DFT results

Within HSE06@PBE, LaYTaNbO8 [P2] (+0.75% biaxial strain in the (001) plane) is found to have a calculated smallest direct gap of 5.696 eV.
An isolated sheet of SnSb<sub>2</sub>Te<sub>4</sub> (-1.5% biaxial strain in its plane) was studied in HSE06@PBE, where its electron affinity equals 3.76 eV.
Within PBE, orthorhombic Al<sub>2</sub>NP [No. 26] is found to have a volume of 15.0 Å³ per atom.
Within PBEsol, tetragonal ordered Cd<sub>0.5</sub>Hg<sub>0.5</sub>Te [No. 123] is found to have a lattice constant a of 4.248 Å, a lattice constant c of 6.006 Å, a density of 8.706 g/cm³ and a mean distance to the nearest neighbour of 3.003 Å.
trigonal HfSi<sub>2</sub>CGe<sub>2</sub> [No. 156] was studied in PBEsol, where its density of states within about 0.2 eV of the Fermi level equals 0.149 states/eV per atom.
orthorhombic Fe<sub>2</sub>CoPt [No. 38] (-1.5% uniaxial strain along [001]) was studied in PBE, where its longest distance from Co to its first shell of neighbours equals 2.684 Å and its mean transverse strain equals 0.594 %.
hexagonal gallium monophosphide was studied in PBE, where its calculated band gap equals 1.29 eV. Experiment gives GaP (wurtzite, P63mc) a band gap of 2.13 eV (nanostructure, 4 K).
Within PBE, trigonal ordered ZnS<sub>0.75</sub>Se<sub>0.25</sub> [No. 156] (-1% uniaxial strain along [0001]) is found to have a calculated band gap of 1.89 eV.
Within PBE+D3(BJ), wurtzite copper monoiodide [No. 186] is found to have a shear modulus (Hill average) of 13.77 GPa, a Young's modulus (Hill average) of 37.59 GPa, an elastic constant C11 of 65.02 GPa, an elastic constant C12 of 39.18 GPa and an elastic constant C13 of 32.36 GPa.
Within PET-OMat-S (machine-learned potential), orthorhombic ordered VSi<sub>0.5</sub>Ge<sub>1.5</sub> [No. 38] is found to have a volume of 14.4 Å³ per atom.
Within PBEsol, tetragonal Sc<sub>2</sub>ReO<sub>5</sub> [No. 85] is found to have a formation energy of -2.71 eV per atom.
orthorhombic Sr<sub>3</sub>ZrTi<sub>2</sub>O<sub>9</sub> [No. 65] was studied in r2SCAN, where its calculated smallest direct gap equals 2.868 eV.
Within PET-OMAD-S (machine-learned potential), monoclinic YIn<sub>3</sub>Al<sub>2</sub>N<sub>6</sub> [No. 8] (remark: without LO-TO splitting) is found to have a highest zone-center phonon frequency of 700 cm⁻¹.
Within PBEsol, an isolated sheet of GeBi<sub>2</sub>Te<sub>4</sub> (+2% biaxial strain in its plane) (remark: doubtful) is found to have an electron affinity of 5.14 eV.
Within PBE+D3, an isolated sheet of BiSbTe<sub>3</sub> is found to have a calculated smallest direct gap of 0.970 eV.
Within GFN1-xTB (tight binding), monoclinic ordered Sn<sub>0.5</sub>Si<sub>2.5</sub>N<sub>4</sub> [No. 6] (remark: doubtful) is found to have a mean electron effective mass of 1.20 electron masses.
Within PBE0, wurtzite indium monoarsenide [No. 186] (on the lattice of InP) is found to have a calculated band gap of 1.26 eV. In the lab, InAs (wurtzite, P63mc) shows a band gap of 0.44 eV (nanostructure, 300 K, polarized photocurrent spectroscopy).
rhombohedral Cr2Se3 [R-3] was studied in WC, where its net magnetic moment equals 1.20 μB per atom.
K2AuPCl6 [Fm-3m] was studied in PET-OMat-S (machine-learned potential) (remark: without LO-TO splitting), where its highest zone-center phonon frequency equals 236 cm⁻¹.
Within PBEsol, PbSiGe2 [P-4m2] (on the lattice of SnSiGe2) is found to have a shear modulus (Hill average) of 29.37 GPa, a Young's modulus (Hill average) of 77.33 GPa, an elastic constant C11 of 114.3 GPa, an elastic constant C12 of 42.69 GPa, an elastic constant C13 of 55.54 GPa and an elastic constant C33 of 96.16 GPa.
orthorhombic Ba<sub>2</sub>ScTaO<sub>6</sub> [No. 25] (+3% uniaxial strain along [100]) was studied in GW (G0W0@PBE), where its calculated band gap equals 2.63 eV. When unstrained Ba2ScTaO6 (Fm-3m) is measured, the band gap is 4.66 eV (powder, diffuse reflectance).
Within PBEsol, rhombohedral In<sub>2</sub>Ga<sub>2</sub>AsSb<sub>3</sub> [No. 160] is found to have a volume of 30.0 Å³ per atom.
Within HSE06, an isolated sheet of PtAsF is found to have a calculated smallest direct gap of 3.046 eV.
Within PBE, Mn21B6Pb2 [Fm-3m] is found to have a net magnetic moment of 0.79 μB per atom.
hexagonal SbB<sub>5</sub>P<sub>6</sub> [No. 189] (at 2 GPa) was studied in GFN1-xTB (tight binding), where its volume equals 15.9 Å³ per atom.
Within PBE, tetragonal KTaO<sub>2</sub>S [No. 123] is found to have a lattice constant a of 4.039 Å, a lattice constant c of 4.953 Å, a density of 5.838 g/cm³, a mean distance to the nearest neighbour of 2.278 Å, a shortest distance from Ta to its first shell of neighbours of 2.020 Å and a longest distance from Ta to its first shell of neighbours of 2.020 Å.
trigonal AlYO<sub>3</sub> [No. 156] (at 2 GPa) was studied in vdW-DF-cx, where its volume equals 11.5 Å³ per atom. In the lab, AlYO3 (P63/mmc) at ambient pressure shows a volume of 12.34 Å³/atom (diffraction).
Within AM05, monoclinic titanium orthosilicate [No. 3] (remark: doubtful: it includes the strain energy of another functional's geometry) is found to have a formation energy of -2.83 eV per atom.
orthorhombic Co<sub>5</sub>Pd<sub>3</sub>Pb<sub>2</sub>Ge<sub>2</sub> [No. 25] (at 4.5 GPa) was studied in PET-OMat-S (machine-learned potential), where its volume equals 14.2 Å³ per atom.
Within PET-OMat-S (machine-learned potential), monoclinic InAlB<sub>2</sub>N<sub>4</sub> [No. 6] is found to have a bulk modulus of 176 GPa.
cubic MnFe<sub>2</sub>Si [No. 225] was studied in LDA, where its net magnetic moment equals 0.75 μB per atom. When it is measured, the saturation moment per atom is 0.525 μB (magnetization).
monoclinic ordered In<sub>0.125</sub>Al<sub>0.875</sub>N [No. 8] (-0.8% uniaxial strain along [100]) was studied in PBEsol, where its lattice constant a equals 20.93 Å, its lattice constant b equals 3.163 Å, its lattice constant c equals 5.493 Å, its density equals 3.926 g/cm³, its mean distance to the nearest neighbour equals 1.897 Å and its shortest distance from In to its first shell of neighbours equals 2.062 Å.